First-principles data

Q: What does PBEsol give for Al2CTe (11-20) (space group No. 160) (12.7-Å-thick slab)?
A: The ionization potential is 4.5 eV.

Task: estimate the PBE result for m-ZrO2 (010) (5.2-Å-thick slab).
Answer: ionization potential 3.5 eV

Task: estimate the revPBE result for a 2D sheet of Ge3S5Se (remark: doubtful).
Answer: ionization potential 6.2 eV

Q: What does PBE give for a sheet of WMoSSe3 (space group Cm) (2 layers) (remark: doubtful)?
A: The ionization potential is 5.2 eV.

Task: estimate the LDA result for a 2D sheet of CrCl3 (space group No. 153) (1-layer-thick film).
Answer: ionization potential 6.5 eV

Q: What does HSE06@PBE give for InAl2P3 (100) (space group No. 119) (4.0-Å-thick slab)?
A: The ionization potential is 6.1 eV.

Task: estimate the HSE06@PBE result for HfO2 (100) (space group No. 137) (14.1-Å-thick slab).
Answer: ionization potential 6.8 eV

Task: estimate the PBEsol result for the (100) surface of BaZn2P2 (space group I4/mmm) (4.0 Å film).
Answer: ionization potential 3.4 eV
When BaZn2P2 (I4/mmm) is measured, the ionisation energy is 4.9 eV (powder, photoelectron yield spectroscopy).

Q: What does PBE give for a thin (11-20)-oriented layer of Cd2PCl (film thickness ~9 Å, plane indexed on the ordered lattice, Bi replacing the outermost P atoms)?
A: The ionization potential is 4.7 eV.

Q: What does LDA give for ordered Ge0.5Si0.5O2 (110) (space group No. 109) (4.3-Å-thick slab)?
A: The ionization potential is 9.0 eV.

Q: What does LDA give for a sheet of SnPtS4 (space group C2/m) (1 layer)?
A: The ionization potential is 6.2 eV.

Task: estimate the PBE+D3(BJ) result for a 2D sheet of HfSeS (space group No. 156) (1-layer-thick film).
Answer: ionization potential 5.7 eV

Q: What does PW91 give for the (001) surface plane of stishovite (SiO2) (space group No. 136) (5.4-Å-thick slab)?
A: The ionization potential is 7.6 eV.
Experimentally, SiO2 (amorphous) has an ionisation energy of 9.4 eV.

Q: What does HSE06@PBE give for a sheet of 3R-MoSe2 (space group R3m) (3 layers) (remark: doubtful)?
A: The ionization potential is 5.0 eV.

Q: What does r2SCAN give for zinc-blende InP (110) (space group No. 216) (4.2-Å-thick slab)?
A: The ionization potential is 5.6 eV.
In experiments on it, the ionisation energy is 5.69 eV ((110) face, photothreshold).

Task: estimate the PBE+D3(BJ) result for a sheet of PtSSe (space group P21/m) (2 layers).
Answer: ionization potential 5.1 eV